| Crystal | Space group | System | experiment | Theory | Theoretical direct band gap [eV] |
|---|---|---|---|---|---|
| 3C-SiC | F-43m | -1% uniaxial strain along [110] | unstrained SiC (3C, F-43m): smallest direct gap 6.0 eV (298 K) | GW (G₀W₀@PBE) | 5.517 |
| rock-salt NaCl | Fm-3m | on the lattice of AgCl | unstrained NaCl (Fm-3m): band gap 8.9 eV | GW (G₀W₀@PBE) | 8.487 |
| cubic magnesium silicide | - | uniaxial [111] strain of +1.6% | unstrained Mg2Si (Fm-3m): smallest direct gap 2.17 eV (roughly, at 77 K, by reflectivity) | GW (G₀W₀@PBE) | 2.306 |
| K4CdSb2 | R-3m | - | - | PBE0@PBE | 2.020 |
| BeZnSeTe | P3m1 | - | - | GGA-PBEsol | 1.313 |
| BN (boron nitride) | P-6m2 | -4.5% biaxial strain parallel to (0001) | BN (hexagonal (h-BN), P63/mmc): smallest direct gap 6.45 eV (film, doped, 300 K, photocurrent excitation spectroscopy) | GW (G₀W₀@PBE) | 6.614 |
| cristobalite-type boron phosphate | I-4 | +0.5% biaxial strain parallel to (001) | - | GGA-PBEsol | 7.504 |
| CdZnS2 | P-4m2 | +1.2% biaxial strain parallel to (001) | - | RPBE | 1.423 |
| rutile tin dioxide | P42/mnm | under 12 GPa | SnO2 (rutile, P42/mnm) at ambient pressure: band gap 3.6 eV (direct, low temperature) | GW (G₀W₀@PBE) | 3.063 |
| LiF | Fm-3m | -0.5% biaxial strain in the (111) plane | unstrained LiF (NaCl structure, Fm-3m): band gap 13.6 eV | PBE0@PBE | 12.36 |
| Si2GeSn | P-4m2 | -1% biaxial strain in the (001) plane | - | B3PW91 | 1.412 |
| rock-salt LiBr | Fm-3m | - | band gap 7.6 eV (NaCl structure) | GW (G₀W₀@PBE) | 7.247 |
| CaMg2As2 | P-3m1 | - | - | HSEsol | 2.362 |
| cubic cadmium fluoride | - | - | smallest direct gap 8.7 eV | GW (G₀W₀@PBE) | 6.162 |
| GeSiC2 | P-4m2 | +0.5% uniaxial strain along [001] | - | mBJ+SOC | 2.588 |
| KYS2 | R-3m | - | - | PBE0@PBE | 4.851 |